{"formula": "PaLaSe4", "sg": "R-3m, #166", "xc": "r2SCANh", "volume [Å^3/atom]": 27.8}
{"formula": "Hf5Ge3", "sg": "P63/mcm", "xc": "r2SCAN+rVV10", "volume [Å^3/atom]": 18.8}
{"formula": "Sc4SbS2", "sg": "C2/m, #12", "xc": "DFT-r2SCAN", "volume [Å^3/atom]": 21.9}
{"formula": "Ta4Sr3O12", "sg": "Im-3, #204", "xc": "DFT-r2SCAN", "volume [Å^3/atom]": 13.4}
{"formula": "La4CO3", "sg": "Cmmm, #65", "xc": "r2SCAN+rVV10", "volume [Å^3/atom]": 17.9}
{"formula": "Ga2Sr3N4", "sg": "Pnna, #52", "xc": "DFT-r2SCAN", "volume [Å^3/atom]": 16.1}
{"formula": "BeMo2", "sg": "I4/mcm, #140", "xc": "DFT-r2SCAN", "volume [Å^3/atom]": 13.0}
{"formula": "Ca3Ni8Pt", "sg": "R-3m", "xc": "DFT-PBEsol", "volume [Å^3/atom]": 14.3}
{"formula": "InAu4La", "sg": "F-43m, #216", "xc": "DFT-r2SCAN", "volume [Å^3/atom]": 21.2}
{"formula": "Y4BSe3", "sg": "R-3m", "xc": "r2SCAN+rVV10", "volume [Å^3/atom]": 22.8}
{"formula": "LiF (lithium fluoride)", "expt.": "volume = 8.17 Å³/atom (diffraction)", "xc": "r2SCAN0", "volume [Å^3/atom]": 7.8}
{"formula": "WTiB2", "sg": "Pmc21, #26", "xc": "DFT-r2SCAN", "volume [Å^3/atom]": 10.2}
{"formula": "SnP4O12", "sg": "Pbcn, #60", "xc": "DFT-r2SCAN", "volume [Å^3/atom]": 14.1}
{"formula": "MgAg2SiSe4", "sg": "Pc, #7", "xc": "DFT-r2SCAN", "volume [Å^3/atom]": 25.2}
{"formula": "VMoAs2", "sg": "Pmc21", "xc": "DFT-r2SCAN", "volume [Å^3/atom]": 16.0}
{"formula": "Ge5Te6", "sg": "R-3m, #166", "xc": "HSEsol", "volume [Å^3/atom]": 26.4}